DFT results

| compound | symmetry | system | method | remark | result | measured |
|---|---|---|---|---|---|---|
| orthorhombic SnNb2S(010) surface | Imm2 | thickness t = 3.5 Å | PBEsol | - | mean distance to the nearest neighbour 2.535 Å; distance between the film's outermost nuclei 5.168 Å; shortest distance between two atoms 2.448 Å | - |
| trigonal MoCrCN(11-20) surface | P3m1 | thickness t = 5.6 Å | PBE | doubtful | work function 4.2 eV | - |
| lithium tetrafluoroaluminate (LiAlF4) | - | thin (110)-oriented layer, thickness of about 9 Å, with substitution of the outermost F by H | r2SCAN | - | electron affinity 1.6 eV | - |
| trigonal CSi3(11-20) surface | P3m1 | thickness t = 8.5 Å | PBEsol | - | work function 4.8 eV | - |
| cubic Ag2LiGe(110) surface | Fm-3m | thickness t = 6.8 Å | PBE | - | density of states within about 0.2 eV of the Fermi level 0.352 states/eV per atom | - |
| trigonal ZnAgCeAs2 | P3m1 | - | r2SCAN | - | net moment 0.2 μB per atom | - |
| monoclinic ordered In0.25Ga0.75Se | Cm | two-dimensional structure, 2L | HSE06@PBE | doubtful | ionization potential 6.0 eV | - |
| hexagonal boron nitride (BN) | P-6m2 | two-dimensional structure, layer number N = 1 | LDA (VWN) | - | calculated band gap 4.5 eV | BN (P-6m2): optical gap 5.83 eV (film, 1 layer, UV-vis absorption) |
| Zn3SSe2 | R3 | - | r2SCAN | - | energy of formation -0.9 eV per atom | - |
| ZrHfO4 | P21/m | Y substituting for Zr, 1 in 4 | PBE | - | net spin moment of the cell 1 μB; largest spin moment on one atom 0.497 μB | - |
| rock-salt tantalum monocarbide | Fm-3m | neutral carbon interstitial, 32-atom host supercell, Ta-rich regime | PET-OMat-S (machine-learned potential) | - | defect formation energy 6.8 eV | - |
| HfZrSi2 | Pmn21 | (100) surface, 7.5 Å film | PBEsol | - | density of states within about 0.2 eV of the Fermi level 0.451 states/eV per atom | - |
| triclinic Nb2ZrHf2S10 | P1 | neutral missing sulfur atom (site 4 of 10), 30-atom supercell, referenced to the pure elements | PBEsol | doubtful: it includes the strain energy of another functional's geometry | defect formation energy 2.5 eV | - |
| tetragonal Ti2ZrN2O(110) surface | I4mm | thickness t = 8.7 Å | r2SCAN | - | density of states within about 0.2 eV of the Fermi level 0.495 states/eV per atom | - |
| rock-salt scandium mononitride(110) surface | Fm-3m | thickness t = 9.5 Å | LDA | - | electron affinity 3.4 eV | - |
| rhombohedral PtCdF6 | R-3 | neutral cadmium interstitial, supercell of 32 atoms | LDA | - | calculated widest gap near the Fermi level 1.051 eV; calculated gap between filled and empty levels 1.051 eV | - |
| α-iron(110) surface | - | thickness t = 22.0 Å | PBE | - | work function 4.8 eV | work function 5 eV (single crystal, (110) face) |
| CdSnP2 | R3m | - | MACE-MPA-0 (machine-learned potential) | - | lowest optical phonon at the zone centre (negative if imaginary) 52.15 cm⁻¹ | - |
| monoclinic Nb2ZrCaO8 | C2 | neutral missing niobium atom (site 1 of 2), supercell of 24 atoms | PBE | - | net spin moment of the cell 5 μB | - |
| monoclinic ordered W0.25Mo0.75Se0.25Te1.75 | Pm | two-dimensional structure, layer number N = 1 | rev-vdW-DF2 | doubtful: it includes the strain energy of another functional's geometry | energy of formation -0.1 eV per atom | - |
| rhombohedral ordered AlP0.4As0.6 | R3m | neutral missing phosphorus atom (site 1 of 2), 40-atom supercell, referenced to the pure elements | PBE | - | defect formation energy 3.9 eV | - |
| α-cesium perrhenate(001) surface | I41/amd | thickness t = 11.0 Å | PBEsol | - | ionization potential 7.5 eV | - |
| C11b Zr2Cu | - | - | r2SCAN | - | density of states within about 0.2 eV of the Fermi level 0.570 states/eV per atom; mean Fermi velocity 4.104 10⁵ m/s | - |
| BaSr3Zr2Sn2O12 | I4mm | - | PBEsol | doubtful: the cell and its end members may not have kept one structure | energy of mixing from Ba2ZrSnO6 and Sr2ZrSnO6 in the P4/mmm structure 0.241 meV/atom | - |
| AgAl | R-3m | (11-20) surface, 4.4 Å film | optB88-vdW | - | density of states within about 0.2 eV of the Fermi level 0.692 states/eV per atom | - |
| half-Heusler PdYSb | - | neutral palladium interstitial, 24-atom supercell, referenced to the pure elements | LDA | doubtful: it includes the strain energy of another functional's geometry | defect formation energy 0.1 eV | - |
| rhombohedral ordered CdS0.8Te0.2(11-20) surface | R3m | thickness t = 8.4 Å | PBEsol | - | mean distance to the nearest neighbour 2.506 Å; distance between the film's outermost nuclei 7.677 Å; shortest distance between two atoms 2.458 Å | - |
| cubic ferroferric oxide (Fe3O4) | Fd-3m | nickel incorporated on the iron sublattice (4-fold site), sublattice concentration 1/12 | r2SCAN | not the ground state | density of states within about 0.4 eV of the Fermi level 0.556 states/eV per atom; spin polarisation near the Fermi level -57.57 %; net spin moment of the cell 54.05 μB; largest spin moment on one atom 4.067 μB | - |
| orthorhombic ordered Ge0.5Si0.5O2 | Cmmm | tin incorporated on the germanium sublattice, sublattice concentration 1/4 | PBE | - | lattice constant a 6.176 Å; lattice constant b 6.297 Å; lattice constant c 2.844 Å; mean distance from the doped site to its 6 nearest neighbours 2.021 Å; change in volume per atom 3.977 % | - |
| θ-Al2Cu | I4/mcm | (101) surface, 9.5 Å film | WC | - | density of states within about 0.2 eV of the Fermi level 0.397 states/eV per atom | - |
| tetragonal MoGeSi(110) surface | I4mm | thickness t = 11.6 Å | PBEsol+SOC | - | work function 4.3 eV | - |
| trigonal SnCdPbTe3 | P3m1 | - | rev-vdW-DF2 | - | density of states within about 0.4 eV of the Fermi level 0.187 states/eV per atom | - |